Simulation summary

1. MgZnO2, (110) film, about 8 Å thick ({100} on the underlying cubic axes), with Sn for the outermost Zn: GGA-PBEsol theoretical minimum direct band gap 2.532 eV
2. ordered W$_{0.5}$Mo$_{0.5}$Te$_{2}$ in C2/m, No. 12, isolated sheet, thickness 1 layer: HSE06@PBE theoretical minimum direct band gap 1.603 eV
3. Al$_{4}$As$_{4}$InSb in Imm2, No. 44, (010) facet, film thickness 8.2 Å: GGA-PBE theoretical minimum direct band gap 1.310 eV
4. BiSSbTe$_{2}$ in R3m, No. 160: PBE+D3(BJ) theoretical minimum direct band gap 0.500 eV
5. silicon carbide in P$\bar{6}$m2, No. 187, isolated sheet, thickness 1 layer: PBE0@PBE theoretical minimum direct band gap 4.070 eV; vs experimental value: bulk SiC (cubic, F-43m): smallest direct gap 6.0 eV (300 K)
6. cotunnite-type lead(II) fluoride, (010) facet, film thickness 9.6 Å: GGA-PBEsol theoretical minimum direct band gap 4.182 eV; vs experimental value: bulk PbF2 (cubic, Fm-3m): band gap 5.0 eV
7. paratellurite (tellurium dioxide), (001) facet, film thickness 9.3 Å: PBE+D3 theoretical minimum direct band gap 2.682 eV; vs experimental value: bulk TeO2 (alpha-TeO2 (paratellurite), P41212): smallest direct gap 3.79 eV (powder, diffuse reflectance spectroscopy)
8. GeSi$_{3}$Sn$_{2}$ in P3m1, No. 156, (11$\bar{2}$0) facet, hydrogen-terminated film, 6.3 Å thick: HSE theoretical minimum direct band gap 2.132 eV